Hg3ZnSeS2Te (space group Cm) by PBEsol → computed band gap Eg 0.00 eV
GeSi2C3 (space group Cm), +2% (001) biaxial strain, out-of-plane dimension fixed by HSE03 → computed band gap Eg 1.06 eV
Mg2SSe (space group P-4m2), ε_[001] = -2.4%, uniaxial by DD-PBE0 → computed band gap Eg 4.40 eV
LiZnSbO4 (space group I-4) by TASK → computed band gap Eg 3.45 eV
SrGa4S7 (space group C2/c) by HSE06 → computed band gap Eg 2.91 eV
ScZr2ZnCu2Al3 (space group Amm2) by HSEsol → computed band gap Eg 0.00 eV
Cd2HgZnSe4 (space group Cm) by HSE06 → computed band gap Eg 1.09 eV
Pt5Au (space group P-62m) by r2SCAN → computed band gap Eg 0.00 eV
Zn2SnSe3S (space group Cm) by r2SCAN → computed band gap Eg 1.60 eV
Li3InAl2Se6 (space group I-4) by DD-r²SCANH → computed band gap Eg 4.06 eV
KGeAs (space group P6_3mc) by HSEsol → computed band gap Eg 0.79 eV
Bi2Sn3P6 (space group R3m) by HSE06 → computed band gap Eg 0.00 eV
CuAg (space group Fd-3m), lattice parameters set to PdAg values by rSCAN → computed band gap Eg 0.00 eV
InGa2Al3As6 (space group P3m1) by HSE06 → computed band gap Eg 1.36 eV
TeO3 (space group R-3c), -1.5% (11-20) biaxial strain by GW (G0W0 from HSE06) → computed band gap Eg 4.12 eV [experimental value: unstrained TeO3 (VF3-type rhombohedral (phase I, beta-TeO3), R-3c): band gap = 3.25 eV (powder)]
SiO2 (space group Ama2) by LDA → computed band gap Eg 5.56 eV [experimental value: SiO2 (amorphous, fused silica): band gap = 9.0 eV (298 K)]